Calculated properties

B2 titanium nickelide [Pm-3m]
functional: PBE
density ρ: 6.491 g/cm3
average distance from each atom to its closest neighbor: 2.606 Å
a: 3.010 Å
mean Ni-site bond distance (CN = 8): 2.606 Å
measured: density = 6.45 g/cm³ (austenite), a = 3.015 Å

L12 trinickel aluminide, under uniaxial strain of +0.8% in the [001] direction
functional: PBEsol
density ρ: 7.724 g/cm3
average distance from each atom to its closest neighbor: 2.481 Å
minimum first-shell distance around Al: 2.481 Å
maximum first-shell bond length around aluminum: 2.494 Å
average Poisson strain: -0.306 %
measured: unstrained Ni3Al (Pm-3m): density = 7.45 g/cm³

B3Al2NP4 [Cm]
functional: PBEsol
density ρ: 2.426 g/cm3
average distance from each atom to its closest neighbor: 1.856 Å
a: 6.087 Å
b lattice parameter: 3.506 Å
length of lattice vector c: 14.52 Å
conventional unit-cell parameter β: 97.80 deg

Cu5Ni [P-6m2]
functional: PBE
density ρ: 8.844 g/cm3
average distance from each atom to its closest neighbor: 2.539 Å
a: 2.545 Å
mean Cu-site bond distance (CN = 12): 2.557 Å

Ag9InAuBi [P3m1]
functional: PBE
density ρ: 10.71 g/cm3
average distance from each atom to its closest neighbor: 2.937 Å
a: 6.030 Å
length of lattice vector c: 7.344 Å
mean Au-site bond distance (CN = 12): 2.977 Å

BiTaO4 [I41/a]
functional: PBE
density ρ: 9.094 g/cm3
average distance from each atom to its closest neighbor: 1.986 Å
a: 5.375 Å
length of lattice vector c: 11.47 Å
mean Ta-site bond distance (CN = 4): 1.891 Å
measured: BiTaO4 (phase not stated): density = 9.149 g/cm³ (from XRD lattice parameters)

LiRhO2 [R-3m]
functional: PBEsol
density ρ: 5.061 g/cm3
average distance from each atom to its closest neighbor: 1.835 Å
a: 3.148 Å
length of lattice vector c: 16.27 Å
mean Li-site bond distance (CN = 2): 1.764 Å

InGaAsSb [I-4m2]
functional: r2SCAN
density ρ: 5.506 g/cm3
average distance from each atom to its closest neighbor: 2.595 Å
a: 8.639 Å
length of lattice vector c: 12.32 Å